{"compound": "(Ca, Ti)-codoped w-AlN with Ca on 12.5% and Ti on 12.5% of cation sites", "system": "stress-free, one quasi-random Al36Ca6Ti6N48 cell", "method": "DFT (r2SCAN)", "remark": "not checked against measurements", "a-axis length [Å]": 3.224, "c-axis lattice parameter [Å]": 5.059}
{"compound": "CaPtSi", "space_group": "#62", "system": "axes b < a < c", "method": "DFT (r2SCAN)", "unit cell dimension a [Å]": 7.147, "b-axis lattice constant [Å]": 4.352, "c-axis lattice parameter [Å]": 7.186, "experiment": "a = 7.115, b = 4.336, c = 7.232 Å (single crystal, single-crystal diffraction, on the paper's own axes)"}
{"compound": "Pca2₁ HfO2 with 6.25% Al on cation sites, compensated by vacancies on 1.56% of O sites", "system": "(001) film at +1% biaxial strain, one quasi-random Hf30Al2O63 cell", "method": "DFT (r2SCAN)", "remark": "not checked against measurements", "a-axis length [Å]": 5.296, "unit-cell parameter b [Å]": 5.060, "c-axis lattice parameter [Å]": 5.020}
{"compound": "Pca2_1 ZrO2:(Y,Ga) with 3.12% Y and 3.12% Ga on the cation sublattice and 1.56% charge-compensating V_O on the O sublattice", "system": "stress-free, one quasi-random Zr30YGaO63 cell", "method": "hybrid DFT (HSE06)", "remark": "not checked against measurements", "a-axis length [Å]": 5.263, "unit-cell parameter b [Å]": 5.064, "c-axis lattice parameter [Å]": 5.094}